MgNiIn4 (I4/mcm, no. 140)
functional: r²SCAN
remark: metallic, and in good metals electrons carry most of the heat
B/G: 2.58
v_l: 3.67 km s⁻¹
sound velocity v_T (shear mode): 1.86 km s⁻¹
v_m: 2.08 km s⁻¹
Debye temperature θ_D: 224 K
minimum lattice contribution to the thermal conductivity: 0.54 W/(m K)

NbMnCoGa (I-4m2, no. 119)
functional: r²SCAN
remark: metallic, and in good metals electrons carry most of the heat
B/G: 1.97
v_l: 5.41 km s⁻¹
sound velocity v_T (shear mode): 2.98 km s⁻¹
v_m: 3.32 km s⁻¹
Debye temperature θ_D: 414 K
minimum lattice contribution to the thermal conductivity: 1.1 W/(m K)

ThP4O12 (P-1, no. 2)
functional: r²SCAN
B/G: 1.38
v_l: 4.95 km s⁻¹
sound velocity v_T (shear mode): 3.01 km s⁻¹
v_m: 3.32 km s⁻¹
Debye temperature θ_D: 416 K
minimum lattice contribution to the thermal conductivity: 1.1 W/(m K)

YMgNi4 (F-43m)
functional: r²SCAN
remark: metallic, and in good metals electrons carry most of the heat
B/G: 2.13
v_l: 5.62 km s⁻¹
sound velocity v_T (shear mode): 3.02 km s⁻¹
v_m: 3.37 km s⁻¹
Debye temperature θ_D: 417 K
minimum lattice contribution to the thermal conductivity: 1.1 W/(m K)

In2MoSbO8 (Cmmm, no. 65)
functional: r²SCAN+U
B/G: 2.27
v_l: 6.92 km s⁻¹
sound velocity v_T (shear mode): 3.65 km s⁻¹
v_m: 4.08 km s⁻¹
Debye temperature θ_D: 528 K
minimum lattice contribution to the thermal conductivity: 1.5 W/(m K)

MgCdTe2 (P3m1, no. 156)
functional: r²SCAN+rVV10
B/G: 3.14
v_l: 3.46 km s⁻¹
sound velocity v_T (shear mode): 1.64 km s⁻¹
v_m: 1.84 km s⁻¹
Debye temperature θ_D: 169 K
minimum lattice contribution to the thermal conductivity: 0.36 W/(m K)

V5Ru6Ir (Immm, no. 71)
functional: r²SCAN
remark: metallic, and in good metals electrons carry most of the heat
B/G: 2.58
v_l: 6.28 km s⁻¹
sound velocity v_T (shear mode): 3.18 km s⁻¹
v_m: 3.56 km s⁻¹
Debye temperature θ_D: 445 K
minimum lattice contribution to the thermal conductivity: 1.2 W/(m K)

In3AlSb4 (P-43m, no. 215)
functional: r²SCAN+rVV10
B/G: 1.99
v_l: 3.89 km s⁻¹
sound velocity v_T (shear mode): 2.13 km s⁻¹
v_m: 2.38 km s⁻¹
Debye temperature θ_D: 220 K
minimum lattice contribution to the thermal conductivity: 0.44 W/(m K)

Tb3NiSi2 (Pnma, no. 62)
functional: r²SCAN
remark: metallic, and in good metals electrons carry most of the heat
B/G: 1.69
v_l: 4.46 km s⁻¹
sound velocity v_T (shear mode): 2.57 km s⁻¹
v_m: 2.85 km s⁻¹
Debye temperature θ_D: 303 K
minimum lattice contribution to the thermal conductivity: 0.68 W/(m K)

AuGeSb (C2, no. 5)
functional: r²SCAN+rVV10
remark: metallic, and in good metals electrons carry most of the heat
B/G: 2.08
v_l: 3.49 km s⁻¹
sound velocity v_T (shear mode): 1.89 km s⁻¹
v_m: 2.11 km s⁻¹
Debye temperature θ_D: 217 K
minimum lattice contribution to the thermal conductivity: 0.48 W/(m K)

LaOs4As12 (Im-3)
functional: r²SCAN
remark: metallic, and in good metals electrons carry most of the heat
B/G: 1.60
v_l: 5.29 km s⁻¹
sound velocity v_T (shear mode): 3.09 km s⁻¹
v_m: 3.42 km s⁻¹
Debye temperature θ_D: 385 K
minimum lattice contribution to the thermal conductivity: 0.91 W/(m K)
lab value: Debye temperature = 360 K (polycrystal, calorimetric, relaxation calorimetry)

PbBi6PtI12 (R-3, no. 148)
functional: r²SCAN+rVV10
B/G: 1.92
v_l: 1.92 km s⁻¹
sound velocity v_T (shear mode): 1.06 km s⁻¹
v_m: 1.18 km s⁻¹
Debye temperature θ_D: 103 K
minimum lattice contribution to the thermal conductivity: 0.19 W/(m K)